| Compound | Space group | Case | Functional | Remark | Result | expt. |
|---|---|---|---|---|---|---|
| TiCuSn | P63mc | - | r2SCAN+rVV10 | - | formation energy per atom -0.27 eV/atom | - |
| monoclinic SrSnS₂ | Pm | - | DFT (r2SCAN) | - | total magnetic moment per atom 0.00 μB per atom | - |
| tetragonal CaSbO₂I | I4mm | - | r2SCAN+rVV10 | - | atomic volume 20.1 Å³/atom | - |
| Hg3GeF6 | Cmmm | - | DFT (r2SCAN) | - | calculated Kane energy at the minimum direct band gap 4.59 eV | - |
| Ca3Al2Ge4O14 | P321 | - | DFT (r2SCAN) | - | formation energy per atom -2.59 eV/atom | - |
| trigonal AgTeSe | P3̄m1 | wavelength: 633, thickness: 10 | PBEsol, for the best-conducting or the mean polarisation | - | energy ħω_pl of the lowest plasma resonance (highest-conductivity or mean polarisation) 16.60 eV | - |
| Re5RuB2 | Cm | - | DFT (r2SCAN) | - | calculated density 17.86 g/cm3; energy relative to the most stable decomposition products 6 meV per atom; cohesive energy per atom 7.27 eV/atom; electronic DOS g(E_F) 0.42 per eV per atom | - |
| monoclinic SrHf₂Se₄ | P2/m | - | r2SCAN+rVV10, for the best-conducting or the mean polarisation | - | energy ħω_pl of the lowest plasma resonance (highest-conductivity or mean polarisation) 1.71 eV | - |
| monoclinic Cs₂GeTeS₂ | C2/m | - | G₀W₀@r2SCAN (with r2SCAN's spin-orbit coupling added) | - | calculated minimum direct band gap (G0W0+SOC) 3.49 eV; calculated G₀W₀+SOC gap difference E_g(direct) − E_g(fundamental) 0.11 eV | - |
| Ag2Mo2O7 | P-1 | - | hybrid DFT (HSE06) | - | calculated minimum direct band gap 3.13 eV | smallest direct gap 2.71 eV (diffuse reflectance) |
| cubic PaZrTc₂ | Fm3̄m | - | DFT (PBEsol) | - | thermal pressure coefficient at 300 K (PBEsol) 3.40 MPa/K; absolute value of the average CLTE at 300 K, calculated with PBEsol 6.4 ppm/K | - |
| monoclinic RbAuBr₃ | C2/m | - | an independent-particle absorption spectrum (r2SCAN+rVV10, shifted to HSE06's gap) | - | calculated absorption onset relative to the band gap 0.09 eV | - |
| rhombohedral RuO₃ (ruthenium(VI) oxide) | R3̄c | - | DFT (r2SCAN) | - | atomic volume 10.9 Å³/atom | - |
| tetragonal CaMgCu₂Ge₂ | P4/nmm | - | DFT (r2SCAN) | - | r2SCAN electron-phonon resistivity at 300 K in the lowest-resistivity direction 18.37 μΩ cm; r2SCAN electrical resistivity anisotropy ratio (max/min) 2.98; r2SCAN electron-phonon resistivity at 77 K in the Ziman approximation 4.05 μΩ cm; temperature coefficient of resistivity (TCR) due to electron-phonon scattering at 300 K, calculated with r2SCAN 0.357 % per K; Drude momentum relaxation time at T = 300 K calculated with r²SCAN 10.5 fs; r2SCAN plasma frequency 4.43 eV | - |
| triclinic LiUO₂(BO₃) | P1 | - | r2SCAN+rVV10 | - | total magnetic moment per atom 0.00 μB per atom | - |
| Zn4B6O13 | I-43m | - | r2SCAN+rVV10 | - | atomic volume 9.0 Å³/atom | volume 9.07 Å³/atom (180 K, diffraction) |
| LuOI | P4/nmm | - | r2SCAN, of the electrons alone | - | optical anisotropy Δn 0.207; refractive index 2.126 | - |
| orthorhombic ZrO(CO₃) (zirconium oxycarbonate) | Amm2 | - | hybrid DFT (HSE06) | - | calculated E_g 4.87 eV | - |
| orthorhombic Na₂Mo₂O₇ (disodium dimolybdate) | Cmce | - | r2SCAN+rVV10 | - | formation energy per atom -2.22 eV/atom | formation enthalpy -2245.1 kJ/mol (298 K) |
| tetragonal NaScF₄ (sodium tetrafluoroscandate) | I4/mcm | - | DFT (r2SCAN) | - | atomic volume 11.6 Å³/atom | NaScF4 (P31): volume 12.50 Å³/atom (293 K, diffraction) |
| InAlO2 | P213 | - | a calculation of effective masses (r2SCAN on HSE06's structure, without spin-orbit coupling) | - | m_h* along the lightest direction 0.37 m_e; largest principal effective mass of holes 0.37 m_e; separation ΔE between the top valence band and the next lower band at the hole band edge 0.99 eV; minimum CB to CB+1 separation ΔE_min around the CBM 0.00 eV; smallest energy separation to the next band among states near the valence band maximum 0.86 eV; splitting between the spin-up and spin-down conduction band minima 0.00 eV | - |
| tetragonal Ba₂Y₅Mg₆ | I4/mmm | - | DFT (r2SCAN) | the magnetic order is undecided | largest atom-resolved magnetic moment 0.18 μ_B; μ_0M_s 0.02 T; absolute value of the spin polarization at E_F 4 %; energy gain of the FM state over the most stable alternative spin configuration -4 meV per magnetic atom | - |
| rhombohedral KCd₄P₃ | R3̄m | - | r2SCAN, averaged at 300 K | - | average hole effective mass 0.48 m_e | - |
| NaZnBi | P4/nmm | - | r2SCAN+rVV10, from the optical spectrum | - | plasma frequency ω_p of the free electrons 1.67 eV | - |
| orthorhombic Li₂MgBr₄ | Pmn2₁ | - | DFT (r2SCAN) | - | proportion of the positive part of the thermal expansion coefficient α at 300 K cancelled by phonons with Grüneisen parameter γ < 0, from the r2SCAN functional 2 % | - |
| CsCl-type ErAu | - | - | DFT (r2SCAN) | - | formation energy per atom -0.96 eV/atom | - |
| HfTiO4 | Pca21 | temperature: 300, mass of: Ti, mass: 207.0 | Boltzmann equation in r2SCAN, with Ti's mass set to 207 | - | r2SCAN Boltzmann-transport lattice thermal conductivity κ_lat at 300 K, averaged over x, y and z, with the mass of one element artificially changed 2.98 W m-1 K-1; r2SCAN Boltzmann-transport lattice thermal conductivity κ_l along the best-conducting direction at 300 K after mass substitution on one element 3.45 W m-1 K-1; κ_lat along the lowest-conductivity axis (T = 300 K, BTE, r²SCAN, mass of one atomic species changed) 2.14 W m-1 K-1; κ_lat anisotropy ratio (max/min) at 300 K from the r2SCAN phonon BTE with mass substitution on a single element 1.61; isotopically pure average lattice thermal conductivity at 300 K (r2SCAN, BTE, one element's mass changed) 3.02 W m-1 K-1; average phonon linewidth-to-frequency ratio at 300 K from the r2SCAN Boltzmann transport equation with the mass of one element modified 2.6 % | - |
| wurtzite-stannite CZGeS | - | - | r2SCAN+rVV10 | without LO-TO splitting | maximum zone-center phonon frequency (no LO-TO splitting) 391 1/cm | - |
| MgPt2Al4 | R-3m | - | DFT (r2SCAN) | - | energy width ΔE of the transparent range above the lowest plasmon resonance 0.00 eV; width of the spectral range with hyperbolic behavior 0.00 eV; chroma in the L*a*b* color space 24; perceptual lightness L* 57; red–green coordinate a* 12; b* -21 | - |
| Ga4GeSiTe2 | I-4 | - | DFT (r2SCAN) | - | formation energy per atom -0.22 eV/atom | - |
| tetragonal RbAuS₂ | P4/mbm | - | r2SCAN+rVV10 | - | atomic volume 25.9 Å³/atom | - |
| hexagonal Li₂CrP₂ | P6₃/mmc | - | DFT (r2SCAN) | - | calculated density 2.90 g/cm3; energy relative to the most stable decomposition products 225 meV per atom; cohesive energy per atom 3.13 eV/atom; electronic DOS g(E_F) 0.24 per eV per atom | - |